Q: What does revPBE give for GdRh$_2$ (No. 227)?
A: The spin moment of Gd is 7.00 μB.

Q: What does vdW-DF-cx give for GdNi (No. 63)?
A: The spin moment of Gd is 6.97 μB and the spin moment of Ni is 0.03 μB.
In experiments on it, the ordered moment is 0.11 μB (orthorhombic CrB type, for Ni, 25 K, Ni L2).

Q: What does r2SCAN+D3 give for GdAl$_2$ (No. 227)?
A: The spin moment of Gd is 7.33 μB.

Task: estimate the rVV10 result for GdAg$_2$ (No. 139).
Answer: spin moment of Gd 6.98 μB